| crystal | symmetry | system | method | remark | result | expt. |
|---|---|---|---|---|---|---|
| In5GaSb5As | P3m1 | +1.5% biaxial strain in the (0001) plane | DFT (PBEsol) | - | volume per atom 33.2 Å^3/atom | - |
| P$_{4}$SO$_{6}$ | P2$_{1}$/c | - | rMGGAC | - | calculated band gap E$_{g}$ 4.12 eV | - |
| beta-BaCu$_{2}$S$_{2}$ | - | -1.5% uniaxial strain parallel to [110] | PBE0 | - | calculated band gap E$_{g}$ 1.58 eV | unstrained BaCu2S2 (α, Pnma): band gap 2.3 eV |
| Ag$_{10}$Te$_{4}$SeS | C2 | under 3 GPa pressure | DFT (PBEsol) | - | electronic DOS in a window of about ±0.4 eV centered on the Fermi energy 0.334 states/eV per atom | - |
| AsO2 | Pmna | at 3 GPa | rev-vdW-DF2 | - | volume per atom 13.0 Å^3/atom | AsO2 (Pnma) at ambient pressure: volume 13.63 Å³/atom (diffraction) |
| hexagonal Gd$_{2}$O$_{3}$ | - | - | DFT (PBEsol) | doubtful | CBM effective mass 3.14 m_0 | - |
| Cu$_{5}$SnSi | P4/mmm | -1% uniaxial strain parallel to [110] | PET-OMat-S (machine-learned potential) | - | energy relative to the unstrained structure 0.240 meV/atom; uniaxial stress (+ tensile, − compressive) -0.594 GPa | - |
| ilmenite CdSnO$_{3}$ | - | +2.4% uniaxial strain parallel to [1$\bar{1}$00] | hybrid DFT (HSE06) | - | calculated band gap E$_{g}$ 2.73 eV | unstrained CdSnO3 (ilmenite, R-3): band gap 3.07 eV |
| ordered MnS$_{0.5}$Te$_{0.5}$ | I$\bar{4}$2d | - | DFT (PBEsol) | not the ground state | magnetic moment 2.38 μB/atom | - |
| Ta$_{2}$Ru$_{4}$CoNi | P4/mmm | - | hybrid DFT (HSE06) | - | calculated band gap E$_{g}$ 0.00 eV | - |
| CuAu-ordered GaP$_{0.5}$As$_{0.5}$ | - | - | WC | - | calculated smallest valence-to-conduction band gap at the same k-point 0.926 eV | GaP0.5As0.5 (alloy, F-43m): smallest direct gap 2.04 eV (polycrystal, 1e+17 carriers per cm³, 300 K, electroreflectance) |
| Ti3MoN4 | R-3m | - | r2SCAN-L | - | electronic DOS in a window of about ±0.2 eV centered on the Fermi energy 0.496 states/eV per atom | - |
| C$_{12}$H$_{12}$N$_{2}$Te$_{2}$ | P$\bar{1}$ | uniaxial [001] strain of +2.4%, laterally clamped | rVV10 | - | CBM effective mass 0.96 m_0 | - |
| ScO2 | C2/m | - | BLYP | - | CBM effective mass 1.57 m_0 | - |
| Ba$_{6}$MgAu | I4/mmm | - | PET-OMat-S (machine-learned potential) | - | volume per atom 50.3 Å^3/atom | - |
| HfNbZr$_{2}$Ti$_{4}$As$_{4}$ | Amm2 | - | hybrid DFT (HSE06) | doubtful: it includes the strain energy of another functional's geometry | formation energy -1.02 eV per atom | - |
| HfVO$_{4}$ | I$\bar{4}$m2 | constrained to the HfSnO$_{4}$ lattice | DFT (PBEsol) | - | electronic DOS in a window of about ±0.2 eV centered on the Fermi energy 0.656 states/eV per atom; spin polarization ratio near the Fermi energy 99.90 %; maximum local spin moment 0.903 Bohr magnetons | - |
| TaPt$_{3}$Se$_{8}$ | C2/m | under 6 GPa pressure | mBEEF | - | calculated band gap E$_{g}$ 0.00 eV | - |
| Ni$_{4}$V$_{2}$Ge$_{5}$ | Ibam | constrained to the Ti$_{4}$V$_{2}$Ge$_{5}$ lattice | DFT (PBEsol) | - | electronic DOS in a window of about ±0.4 eV centered on the Fermi energy 0.760 states/eV per atom | - |
| NaBa3Ta2O9 | P-3m1 | - | MACE-MPA-0 (machine-learned potential) | - | volume per atom 15.1 Å^3/atom | - |
| Pd$_{5}$Si$_{3}$ | Cmmm | - | PET-OMat-S (machine-learned potential) | without LO-TO splitting | highest Γ-point phonon frequency 376 cm-1 | - |
| InBiS$_{2}$ | C2/m | under 6 GPa pressure | optB88-vdW | - | electronic DOS in a window of about ±0.2 eV centered on the Fermi energy 0.125 states/eV per atom | - |
| B5H9 | I4mm | - | r2SCAN+D3(BJ) | - | calculated band gap E$_{g}$ 5.88 eV | - |
| Sr$_{2}$CoO$_{3}$Cl | P4/nmm | ferromagnetic configuration | rMS-RPBEl | - | electronic DOS in a window of about ±0.4 eV centered on the Fermi energy 0.390 states/eV per atom; spin polarization ratio near the Fermi energy 3.24 %; maximum local spin moment 1.668 Bohr magnetons | Sr2CoO3Cl (P4/nmm): ordered moment 2.82 μB (for Co, 3 K, neutron powder diffraction) |